Simulation summary

With PBEsol, we obtain for Ga3AlAsBi3 [No. 25] a formation energy of -0.01 eV/atom.

Calculations on Nb2Si3C5 [No. 156] with r2SCAN yield a formation energy of -0.03 eV/atom.

With PBEsol, we obtain for CsRbGeF4Br2 [No. 119] a formation energy of -2.27 eV/atom.

Calculations on InPO2S2 [No. 1] with PBEsol yield a formation energy of -1.16 eV/atom.

With r2SCAN, we obtain for Zr2WSi2 [No. 127] a formation energy of -0.78 eV/atom.

Calculations on RbKMg2P2 [P4mm] with r2SCAN yield a formation energy of -0.79 eV/atom.

With rVV10, we obtain for SnC2O4 [C2/c] a formation energy of -1.32 eV/atom.

Calculations on SrFe2C2 [No. 139] with MACE-MPA-0 (machine-learned potential) yield a formation energy of -0.13 eV/atom.

Calculations on SrGa5 [No. 191] with AM05 (remark: doubtful: it includes the strain energy of another functional's geometry) yield a formation energy of -0.29 eV/atom.

With r²SCAN+rVV10, we obtain for Ni3Sn2Pb [R32] a formation energy of -0.14 eV/atom.

With r²SCAN+rVV10, we obtain for RhCu2 [P-62m] a formation energy of 0.17 eV/atom.

With PBEsol, we obtain for TiMoNi2Zn2 [No. 164] a formation energy of -0.24 eV/atom.

Calculations on Sr2ZnCdO2Te2 [No. 8] with PBEsol yield a formation energy of -1.55 eV/atom.

Calculations on BaSrAgBi [No. 216] with r2SCAN yield a formation energy of -0.75 eV/atom.

Calculations on Te2O2I7Br [No. 1] with BEEF-vdW yield a formation energy of -0.45 eV/atom.

Calculations on Sc3Au2Sn3 [No. 189] with r2SCAN yield a formation energy of -0.71 eV/atom.

Calculations on Cd3ZnTe4 [No. 160] with r2SCAN yield a formation energy of -0.55 eV/atom.

With HSE06, we obtain for MoCu2Al [No. 194] (remark: doubtful: it includes the strain energy of another functional's geometry) a formation energy of 0.24 eV/atom.

Calculations on In2B2AsP3 [No. 156] with PBEsol yield a formation energy of 0.06 eV/atom.

Experimentally, HfSiO4 (hafnon (zircon structure), I41/amd) has a formation enthalpy of -2050.6 kJ/mol, or -3.5422 eV/atom (298 K, drop solution calorimetry). Calculations on HfSiO4 [No. 119] with LDA (remark: doubtful: it includes the strain energy of another functional's geometry) yield a formation energy of -3.23 eV/atom.

With SevenNet-0 (machine-learned potential), we obtain for BaAsBS4 [No. 12] a formation energy of -0.91 eV/atom.

With PBEsol, we obtain for ScPtCuZn [No. 216] a formation energy of -0.62 eV/atom.

Measurements on CuSbS2 (Pnma) find a formation enthalpy of -126.9 kJ/mol (powder, 298 K, EMF with a Cu+ solid electrolyte). Calculations on chalcostibite CuSbS2 [Pnma] with BEEF-vdW yield a formation energy of -0.30 eV/atom.

Calculations on W2Nb2CN [P3m1] with PBEsol yield a formation energy of -0.40 eV/atom.

With PET-OMat-S (machine-learned potential), we obtain for Mo3Rh2Cu3 [No. 115] a formation energy of 0.08 eV/atom.

With SCAN+rVV10, we obtain for Ba2SrRuSe6 [R-3] (remark: doubtful: it includes the strain energy of another functional's geometry) a formation energy of -1.22 eV/atom.

Measurements on AgInTe2 (I-42d) find a formation enthalpy of -115 kJ/mol (at 298 K, by electromotive force measurements). With PBEsol, we obtain for AgInTe2 [No. 115] a formation energy of -0.21 eV/atom.

Calculations on BaLi2AgZn [No. 107] with HSE06 yield a formation energy of -0.13 eV/atom.

Calculations on Ca2ZnO2ClBr [No. 107] with PBEsol yield a formation energy of -2.24 eV/atom.

With PET-OMat-S (machine-learned potential), we obtain for WTiSiGe3 [No. 38] a formation energy of -0.16 eV/atom.

Calculations on TlCdSbCl6 [No. 149] with r2SCAN yield a formation energy of -1.17 eV/atom.

Calculations on Na2CdTiO4 [No. 82] with SevenNet-l3i5+D3(BJ) (machine-learned potential) yield a formation energy of -2.10 eV/atom.